Simulation summary

## PbFCl-type zirconium oxysulfide
DFT (PBE) results
average volume per atom: 13.9 A^3/atom
measured: ZrOS (P213): volume = 15.40 Å³/atom (diffraction)

## Si2 Ti1 Zr1 [Pmmm], under 12 GPa pressure
DFT (PBE) results
average volume per atom: 15.0 A^3/atom

## WMoN2 [P63/mmc], -1.5% biaxial strain in the (0001) plane
PET-OMat-S (machine-learned potential) results
average volume per atom: 10.0 A^3/atom

## C3 Pb2 Si3 Sn2 [P3m1]
rVV10 results
average volume per atom: 19.1 A^3/atom

## In1 Sb3 Se6 [R3m]
vdW-DF-C09 results
average volume per atom: 26.5 A^3/atom

## Al2 Ge2 La1 [P-3m1], +1.5% isotropic strain within the (0001) plane
DFT (PBE) results
average volume per atom: 23.5 A^3/atom
measured: unstrained Al2 Ge2 La1 (P-3m1): volume = 22.43 Å³/atom (diffraction)

## Al1 Bi1 Li1 Nb1 O6 [Pm]
DFT (PBEsol) results
average volume per atom: 11.8 A^3/atom

## orthorhombic indium monosulfide [Pnnm]
MACE-MPA-0 (machine-learned potential) results
average volume per atom: 24.9 A^3/atom
measured: volume = 23.29 Å³/atom (diffraction)

## Zr3Nb3C4 [P3m1]
PET-OMat-S (machine-learned potential) results
average volume per atom: 14.8 A^3/atom

## BiTiO3 [P4mm]
rev-vdW-DF2 results
average volume per atom: 12.9 A^3/atom

## manganese arsenide [Pnma]
MACE-MPA-0 (machine-learned potential) results
average volume per atom: 14.6 A^3/atom

## S2 Se1 Te1 Zn4 [P3m1], uniaxially strained by +1.5% along [0001]
Stillinger-Weber (force field) results
average volume per atom: 23.1 A^3/atom

## Y3ReB7 [Cmcm]
DFT (PBEsol) results
average volume per atom: 11.6 A^3/atom
measured: volume = 11.86 Å³/atom (diffraction)

## cubic CsPbBr3 [Pm-3m], -1.2% uniaxial strain along [110]
DFT (PBE) results
average volume per atom: 43.2 A^3/atom
measured: unstrained CsPbBr3 (Pm-3m): volume = 40.45 Å³/atom (diffraction)

## gamma-dicalcium silicate
DFT (PBEsol) results
average volume per atom: 13.6 A^3/atom
measured: volume = 13.81 Å³/atom (diffraction)

## beta-tin nitride [P6_3/m], +2% isotropic strain within the (0001) plane
PET-MAD-S 1.6 (machine-learned potential) results
average volume per atom: 17.2 A^3/atom

## F4 Mn1 Na1 [P2_1/c]
DFT (PBE) results
average volume per atom: 13.6 A^3/atom
measured: volume = 12.78 Å³/atom (diffraction)

## Al1 Rh4 Sb1 Zr2 [R-3m], -1% isotropic strain within the (0001) plane
MACE-MPA-0 (machine-learned potential) results
average volume per atom: 16.7 A^3/atom

## Al1 Nb1 [Cmmm]
DFT (PBEsol) results
average volume per atom: 16.4 A^3/atom

## geikielite (magnesium titanate), under 3 GPa pressure
DFT (PBEsol) results
average volume per atom: 10.0 A^3/atom
measured: MgTiO3 (R-3) at ambient pressure: volume = 10.26 Å³/atom (diffraction)

## Ge4 Si3 Sn1 [Pmm2], +1% isotropic strain within the (001) plane
GFN1-xTB (tight binding) results
average volume per atom: 24.3 A^3/atom

## Zn7S4Se3 [R3m], +1.2% biaxial strain in the (0001) plane
optB88-vdW results
average volume per atom: 22.3 A^3/atom

## Ni1 Sn1 [Pm-3m]
SevenNet-l3i5 (machine-learned potential) results
average volume per atom: 16.5 A^3/atom
measured: Ni1 Sn1 (P63/mmc): volume = 18.18 Å³/atom (diffraction)

## Al4 S3 Se1 [P3m1]
PBE+D3(BJ) results
average volume per atom: 22.1 A^3/atom